DFT results

[HSEsol] CsPo (P6₃/mmc, hexagonal): calculated band gap = 0.0 eV
[DFT (LDA)] χ-WCo₃, Ga_Co, 16.7% Ga-doped: density of states within about 0.4 eV of the Fermi level = 0.901 states/eV per atom, net spin moment of the cell = 0.000 μB, largest spin moment on one atom = 0.000 μB
[SevenNet-0 (machine-learned potential)] Y2Sc4AlIn3N10 (C2): volume = 12 Å³ per atom
[r2SCAN+D3(BJ)] TaSn2PtSe8 (Pm): volume = 25 Å³ per atom
[DFT (LDA)] Au6GeBi2 (P-3m1): density of states within about 0.2 eV of the Fermi level = 0.331 states/eV per atom
[rVV10] NbMo₃S₂Se₆ (P6̄m2, hexagonal), As_Se (site 3 of 3), 1 out of 18: density of states within about 0.4 eV of the Fermi level = 0.365 states/eV per atom
[DFT-HSE06] Pd5Cu2Sb (C2/m), neutral Sb vacancy, 32-atom cell (remark: doubtful: the average over energy may be far from the value at the Fermi level itself, and can even change the other way): density of states within about 0.4 eV of the Fermi level = 0.294 states/eV per atom
[DFT-r2SCAN] YScPt₄Al₂ (P6̄m2, hexagonal), Sn_Al, 1 out of 8: density of states within about 0.4 eV of the Fermi level = 0.478 states/eV per atom
[DFT-r2SCAN] Sr₂NiCu (R3m, rhombohedral), neutral V_Ni, 28-atom supercell, elemental reference states: formation energy = 0.3 eV
[DFT (LDA)] Bi2Se3 (R-3c), (0001) surface, 9.7 Å film: electron affinity = 4.2 eV
[DFT-PBEsol] Y2BiSbO8 (Cmmm): bulk modulus = 155 GPa
[r2SCAN+rVV10] VW₃Cr₄ (110) (P4/mmm, tetragonal), 8.4 Å thick film: surface energy = 3.8 J/m²
[DFT-PBEsol] CaCu2S2 (P-3m1), (11-20) surface, 11.5 Å film: surface energy = 0.7 J/m²
[WC] Zr2Co (I4/mcm): calculated band gap = 0.0 eV; vs measured: band gap = 0 eV (a metal, no gap)
[DFT-PBEsol] Ga₂Al₅Sb₇ (I4̄m2, tetragonal), neutral V_Sb (site 4 of 4), 28-atom supercell, elemental reference states: formation energy = 2.9 eV
[DFT-HSE06] Hf₆C₅O (010) (C2/m, monoclinic), 4.9 Å thick film: work function = 3.7 eV
[PBE0] K2TaNbO6 (Fm-3m): energy of mixing from KTaO3 and KNbO3 in the Pm-3m structure = 0.377 meV/atom
[DFT-r2SCAN] Nb7B6S (C2), middle pair (remark: doubtful): interaction energy of the pair (negative for attraction) = 0.335 eV
[DFT-PBEsol] TiO₂, (001)-cut slab, about 7 Å thick, with hafnium in place of the outermost titanium: electron affinity = 2.6 eV
[DFT-PBEsol] RbCaVI5Cl (P1): formation energy = -1.3 eV per atom
[DFT-HSE06] SrGeF₆ (R3̄, rhombohedral), neutral Fᵢ, 32-atom supercell, elemental reference states (remark: doubtful: it includes the strain energy of another functional's geometry): formation energy = 0.9 eV
[DFT-HSE06] Ca2RuGa3 (P63/mmc), (10-10) surface, 14.2 Å film: work function = 2.7 eV
[DFT-r2SCAN] Sr₂Ca₃Bi₂O₂ (P4̄m2, tetragonal): volume = 26 Å³ per atom
[TM] Al2BP2As (P3m1), (11-20) surface, 7.4 Å film (remark: doubtful: it includes the strain energy of another functional's geometry): surface energy = 0.9 J/m²